First-principles data

compound	space group	case	method	remark	result	measured
CrCo2Si	Fm-3m	-	r2SCAN	-	density of states N(E) averaged over approximately EF ± 0.4 eV 0.462 states/eV per atom; near-EF spin polarization 96.92 %; largest atomic spin magnetic moment 2.189 μB	-
TaWO4	Cmmm	(010) surface, 7.1 Å film	PBE	-	workfunction 5.19 eV	-
La3Al11	Immm	-	r2SCAN	-	cell parameter a 4.424 Å; lattice parameter b 10.09 Å; lattice parameter c 13.13 Å	a = 4.431 Å (diffraction, on the paper's own axes)
ordered Ta0.4Nb0.6N	P-6m2	neutral vacant N site (Va(N)) (site 3 of 3), 40-atom supercell, elemental reference states	r2SCAN	-	energy of formation 4.89 eV	-
ordered WSi1.5Ge0.5	Amm2	(010) surface plane, t_film = 4.6 Å	PBE	doubtful	density of states N(E) averaged over approximately EF ± 0.2 eV 0.767 states/eV per atom	-
beta-molybdenum disilicide	P6222	(11-20) surface plane, t_film = 6.1 Å	PBEsol	-	surface energy 2.40 J m⁻²	-
ordered Cd0.5Zn0.5Te	Cm	(010) surface plane, t_film = 11.1 Å	MACE-MPA-0+D3(BJ) (machine-learned potential)	-	surface energy 0.36 J m⁻²	-
CaZnBiF	P4/nmm	-	PBEsol+D3(BJ)	doubtful: the gap is so narrow that the bands may be crossed or inverted	calculated minimum direct energy gap 0.190 eV	-
silica	C2	neutral Si interstitial (Si(i)), in the oxygen-rich limit, using a cell of 24 atoms	SevenNet-l3i5 (machine-learned potential)	-	energy of formation 11.49 eV	-
HfTiZr2O8	Fmm2	Nb substituting for Zr, 1 in 4	PBE	-	calculated maximum bandgap in the neighbourhood of the Fermi energy 3.048 eV; calculated occupied-unoccupied gap 0.000 eV	-
InGa2Al2Sb5	Cm	-	PET-OMat-S (machine-learned potential)	-	aggregate compressional wave velocity VP 3.970 km/s; transverse elastic wave velocity in the polycrystal 2.265 km/s; θD from the mean sound velocity 237.8 K	-
W2MoS4Se2	-	Fe on the W site (Fe(W)) (next to 6 S) in a sheet, 25% Fe doping	PBEsol	-	total spin moment ms of the cell 2 μB; largest atomic spin magnetic moment 1.726 μB	-
cristobalite-type germanium dioxide	P41212	(001) surface plane, t_film = 5.5 Å	LDA	-	surface energy 1.82 J m⁻²	-
TaNbN	Cm	Sn on the Nb site (Sn(Nb)) (site 2 of 2), 11.1% Sn doping	PBEsol	-	cell parameter a 5.316 Å; lattice parameter b 9.171 Å; lattice parameter c 4.918 Å; mean dopant-site bond length (CN = 3) 2.378 Å; relative change in volume per atom 1.300 %	-
spinel sodium tungstate	-	neutral Na-on-W antisite defect (Na(W)), supercell of 56 atoms	r2SCAN	-	total spin moment ms of the cell 5 μB; largest atomic spin magnetic moment 1.065 μB	-
vulcanite (CuTe)	Pmmn	-	PBE+D3(BJ)	-	E_form -0.02 eV/atom	formation enthalpy = -23.6 kJ/mol, or -0.1223 eV/atom (powder, 298 K, emf)